Computed values

When wurtzite ZnS (+4.5% shear strain between [0001] and [11-20]) is calculated with DFT (r2SCAN), the mean distance to the nearest neighbour is 2.328 Å, the shortest distance from Zn to its first shell of neighbours is 2.328 Å and the longest distance from Zn to its first shell of neighbours is 2.342 Å.

When monoclinic Cu2HgSnS2Te2 in C2, No. 5 is calculated with DFT (r2SCAN), the volume is 25.5 Å³/atom.

When cubic Ba2SrWO6 in Fm-3m, No. 225 (on the lattice of Ba2SrSeO6) is calculated with DD-r²SCANH, the theoretical smallest direct gap is 5.403 eV.

When orthorhombic ordered Sr0.5Ca0.5PdAu4 in Imm2, No. 44 is calculated with DFT-PBEsol, the theoretical band gap is 0.00 eV.

When monoclinic KLiMgO2 in C2/m, No. 12 is calculated with hybrid DFT (HSE06), the volume is 13.0 Å³/atom.

When rhombohedral AuAlS2 in R-3m, No. 166 (-1% biaxial strain in the (0001) plane) is calculated with PBEsol+D3(BJ), the theoretical smallest direct gap is 1.987 eV.

We ran HSEsol on tetragonal MnNi2SnN in P4/mmm, No. 123 (remark: doubtful: the cell and its end members may not have kept one structure) and found that its energy of mixing from Mn3SnN and Ni3SnN in the Pm-3m structure is -26.12 meV/atom.

We ran DFT-PBEsol on hexagonal Ti2Se in P63/mmc, No. 194 (on the lattice of Ti2Te) and found that its density of states within about 0.2 eV of the Fermi level is 0.756 states/eV per atom.

When tetragonal MgAuZn2 in P4/mmm, No. 123 is calculated with DFT-PBEsol, the bulk modulus is 93 GPa.

When orthorhombic Mn2N in Pnnm, No. 58 is calculated with PET-OMat-S (machine-learned potential), the shear modulus (Hill average) is 90.09 GPa, the Young's modulus (Hill average) is 218.2 GPa, the Poisson's ratio (Hill average) is 0.211, the longitudinal speed of sound in a polycrystal is 5.921 km/s, the transverse speed of sound in a polycrystal is 3.583 km/s and the elastic Debye temperature is 551.5 K.

When LaNi4Ga in Cmmm is calculated with HSE12s+SOC, the theoretical band gap is 0.00 eV.

We ran DFT (r2SCAN) on tetragonal Hf2NbSn in P4/mmm, No. 123 and found that its volume is 20.7 Å³/atom.

We ran DFT (LDA) on trigonal H2AsPZrO6 in P3m1, No. 156 and found that its hole mass (harmonic mean over directions) is 1.771 m_e and its highest zone-centre vibration of the computed cell is 2482 cm⁻¹.

We ran EV93 on trigonal BaZnO2 in P3121, No. 152 (-1.2% uniaxial strain along [0001]) and found that its mean electronic relative permittivity is 3.970, its long-wavelength refractive index (mean over directions) is 1.992 and its birefringence (extraordinary less ordinary index) is 0.005.

When rhombohedral VS2 in R3m, No. 160 (-1.2% uniaxial strain along [1-100]) is calculated with SCAN+rVV10, the magnetic moment is 0.33 μB/atom.

We ran hybrid DFT (HSE06) on orthorhombic ordered Hf0.75Ti0.25Ir in Imm2, No. 44 (remark: without LO-TO splitting) and found that its highest zone-center phonon is 254 cm-1.

We ran WC on tetragonal KRh2P2 in I4/mmm, No. 139 and found that its theoretical band gap is 0.00 eV.

In the lab, MgTa2O6 (P42/mnm) shows a = 4.714, c = 9.204 Å (300 K, powder X-ray diffraction). We ran DFT (r2SCAN) on tetragonal MgTa2O6 in P42/mnm, No. 136 and found that its lattice constant a is 4.724 Å, its lattice constant c is 9.191 Å, its density is 7.807 g/cm³, its mean distance to the nearest neighbour is 1.990 Å, its shortest distance from O to its first shell of neighbours is 1.974 Å and its longest distance from O to its first shell of neighbours is 2.105 Å.

When hexagonal SrNi2Al9 in P6/mmm, No. 191 is calculated with PBEsol+DMFT, the largest lasting moment of a d shell in the paramagnet is 0.032 μB, the largest instantaneous moment of a d shell is 0.942 μB and the mass enhancement of the quasiparticles is 1.030.

In experiments on unstrained Si3N4 (P31c), the optical gap is 5.6 eV (powder, diffuse reflectance edge). When alpha-Si3N4 (+4.5% shear strain between [0001] and [11-20]) is calculated with WC, the theoretical smallest direct gap is 4.544 eV.

When orthorhombic BaSeI in Immm, No. 71 is calculated with GLLB-SC, the electron effective mass is 0.95 m_e.

When unstrained MoTe2 (2H, P63/mmc) is measured, the band gap is 0.88 eV (300 K, infrared measurement at ambient conditions). When 2H-MoTe2 in P63/mmc (+1.5% uniaxial strain along [1-100]) is calculated with HSE12s, the theoretical band gap is 0.98 eV.

We ran LAK on Al2B3N5 in R3m (at 10 GPa) and found that its theoretical smallest direct gap is 4.783 eV.

When AgAlSe2 (I-42d) is measured, the band gap is 2.55 eV. When rhombohedral AgAlSe2 in R-3m, No. 166 is calculated with DFT (r2SCAN), the theoretical smallest direct gap is 1.766 eV.